Calculated properties

## RhPdZnGe (P4mm)
hybrid DFT (HSE06) results
calculated band gap: 0.00 eV

## MnP-type iridium monosilicide (Pnma)
DFT (PBEsol) results
formation energy from the elements: -0.73 eV/atom
observed: formation enthalpy = -129 kJ/mol, or -0.667 eV per atom

## Al2BIr2La (P4/mmm)
MACE-MPA-0 (machine-learned potential) results
lowest q = 0 optical phonon frequency ν_opt (minus sign if imaginary): 18.63 cm⁻¹

## MgCu3B (P63/mmc)
hybrid DFT (HSE06) results
remark: doubtful: it includes the strain energy of another functional's geometry
formation energy from the elements: 0.11 eV/atom

## AlCdCl4 (P-1)
DSH+SOC results
calculated band gap: 5.24 eV

## Ag2CsLiTe2 (P-3m1)
DFT (r2SCAN) results
volume: 29.7 Å^3/atom

## SrZrPd2 (P4/mmm)
PET-OMat-S (machine-learned potential) results
remark: without LO-TO splitting
highest phonon wavenumber at q = 0 (without LO–TO splitting): 158 cm⁻¹

## PdZn2 (P-3m1)
DFT (r2SCAN) results
near-Fermi-level density of states (DOS, window half-width ≈ 0.2 eV): 0.320 states/eV per atom
average electron speed at the Fermi level: 9.153 10⁵ m/s